Calculated properties

compound & symmetry & method & remark & result & lab value \\
\hline
antiperovskite GaCr3N & - & GGA-PBE & - & density 7.130 g/cm³; mean distance to the nearest neighbour 2.069 Å; lattice constant a 3.822 Å; mean distance from the Cr site to its 2 nearest neighbours 1.911 Å & a = 3.879 Å (cubic antiperovskite) \\
SnSi5 & Imm2 & GGA-PBE & - & density 3.173 g/cm³; mean distance to the nearest neighbour 2.401 Å; lattice constant a 3.991 Å; lattice constant b 11.98 Å; lattice constant c 5.672 Å; mean distance from the Sn site to its 4 nearest neighbours 2.594 Å & - \\
Al4P3N & P-43m & GGA-PBE & - & density 2.518 g/cm³; mean distance to the nearest neighbour 2.138 Å; lattice constant a 5.213 Å; mean distance from the Al site to its first shell of neighbours 2.009 Å & - \\
Pb3N2P2 & Pm & GGA-PBE & - & density 7.175 g/cm³; mean distance to the nearest neighbour 2.341 Å; lattice constant a 8.941 Å; lattice constant b 3.772 Å; lattice constant c 10.21 Å; β of the conventional cell 107.0 ° & - \\
PrOBr & P4/nmm & GGA-PBE & - & density 5.520 g/cm³; mean distance to the nearest neighbour 2.636 Å; lattice constant a 3.976 Å; lattice constant c 9.010 Å; mean distance from the Br site to its 18 nearest neighbours 3.846 Å & a = 4.071, c = 7.487 Å \\
CSi3 & R3m & GGA-PBEsol & - & density 2.825 g/cm³; mean distance to the nearest neighbour 2.012 Å; lattice constant a 3.295 Å; lattice constant c 18.06 Å; mean distance from the C site to its 4 nearest neighbours 1.962 Å & - \\
NbTaC & P3m1 & r²SCAN & - & density 11.32 g/cm³; mean distance to the nearest neighbour 2.192 Å; lattice constant a 3.123 Å; lattice constant c 4.964 Å; mean distance from the Nb site to its 3 nearest neighbours 2.202 Å & - \\
Co2CuAl2 & P3m1 & GGA-PBEsol & - & density 6.086 g/cm³; mean distance to the nearest neighbour 2.355 Å; lattice constant a 3.934 Å; lattice constant c 4.792 Å; mean distance from the Co site to its 11 nearest neighbours 2.482 Å & - \\
GeScGaS4 & I-4m2 & GGA-PBE & - & density 3.746 g/cm³; mean distance to the nearest neighbour 2.527 Å; lattice constant a 5.211 Å; lattice constant c 10.30 Å; mean distance from the Sc site to its 6 nearest neighbours 2.588 Å & - \\
HfSn2GeP4 & Cm & GGA-PBE & - & density 4.720 g/cm³; mean distance to the nearest neighbour 2.429 Å; lattice constant a 11.17 Å; lattice constant b 7.085 Å; lattice constant c 6.442 Å; β of the conventional cell 122.3 ° & - \\
TaRuO4 & Cmmm & GGA-PBE & - & density 8.305 g/cm³; mean distance to the nearest neighbour 2.011 Å; lattice constant a 6.680 Å; lattice constant b 6.733 Å; lattice constant c 3.077 Å; mean distance from the Ta site to its 6 nearest neighbours 2.010 Å & - \\
Al2GaPAs2 & Cm & GGA-PBEsol & - & density 3.834 g/cm³; mean distance to the nearest neighbour 2.396 Å; lattice constant a 13.14 Å; lattice constant b 3.963 Å; lattice constant c 5.599 Å; β of the conventional cell 115.2 ° & - \\
VTiC2 & R-3m & GGA-PBE & - & density 5.324 g/cm³; mean distance to the nearest neighbour 2.112 Å; lattice constant a 3.001 Å; lattice constant c 14.74 Å; mean distance from the Ti site to its 6 nearest neighbours 2.148 Å & - \\
Ni5Ge3 & Cmmm & GGA-PBEsol & - & density 9.101 g/cm³; mean distance to the nearest neighbour 2.406 Å; lattice constant a 6.416 Å; lattice constant b 7.640 Å; lattice constant c 3.807 Å; mean distance from the Ge site to its 12 nearest neighbours 2.589 Å & - \\
olivine-type FeLiAsO4 & - & GGA-PBEsol & not the ground state & density 4.354 g/cm³; mean distance to the nearest neighbour 1.818 Å; lattice constant a 10.48 Å; lattice constant b 6.015 Å; lattice constant c 4.880 Å; mean distance from the As site to its 4 nearest neighbours 1.731 Å & - \\
Mg3P2 & Pn-3m & GGA-PBEsol & - & density 2.093 g/cm³; mean distance to the nearest neighbour 2.590 Å; lattice constant a 5.982 Å; mean distance from the Mg site to its 4 nearest neighbours 2.590 Å & a = 5.92 Å (diffraction); Mg3P2 (Ia-3): density 2.055 g/cm³ \\
NbPtSe4 & C2/m & PBE+D3(BJ) & - & density 7.834 g/cm³; mean distance to the nearest neighbour 2.558 Å; lattice constant a 12.96 Å; lattice constant b 3.607 Å; lattice constant c 6.229 Å; β of the conventional cell 118.5 ° & - \\
NbCrO4 & Cmcm & GGA-PBE & - & density 4.471 g/cm³; mean distance to the nearest neighbour 1.874 Å; lattice constant a 5.743 Å; lattice constant b 8.824 Å; lattice constant c 6.125 Å; mean distance from the Nb site to its 4 nearest neighbours 1.870 Å & - \\
NiAgRu6 & P-6m2 & GGA-PBEsol & - & density 12.01 g/cm³; mean distance to the nearest neighbour 2.623 Å; lattice constant a 5.381 Å; lattice constant c 4.263 Å; mean distance from the Ru site to its 12 nearest neighbours 2.667 Å & - \\
GeTe & Pnma & GGA-PBE & - & density 5.725 g/cm³; mean distance to the nearest neighbour 2.841 Å; lattice constant a 7.683 Å; lattice constant b 4.161 Å; lattice constant c 7.268 Å; mean distance from the Ge site to its 8 nearest neighbours 3.281 Å & GeTe (R3m): density 6.14 g/cm³ \\
CdZr3 & Pm-3m & GGA-PBE & - & density 7.223 g/cm³; mean distance to the nearest neighbour 3.154 Å; lattice constant a 4.461 Å; mean distance from the Cd site to its 12 nearest neighbours 3.154 Å & - \\
HfSiO4 & C2/m & GGA-PBEsol & - & density 6.257 g/cm³; mean distance to the nearest neighbour 1.749 Å; lattice constant a 12.11 Å; lattice constant b 3.729 Å; lattice constant c 6.900 Å; β of the conventional cell 112.8 ° & HfSiO4 (zircon type (hafnon), I41/amd): density 6.97 g/cm³ (synthetic) \\
AgMg2Ge & F-43m & r²SCAN & - & density 5.019 g/cm³; mean distance to the nearest neighbour 2.909 Å; lattice constant a 6.718 Å; mean distance from the Ag site to its 8 nearest neighbours 2.909 Å & - \\
Cd3Hf & I4/mmm & r²SCAN & - & density 10.31 g/cm³; mean distance to the nearest neighbour 3.012 Å; lattice constant a 4.463 Å; lattice constant c 16.67 Å; mean distance from the Cd site to its 12 nearest neighbours 3.088 Å & - \\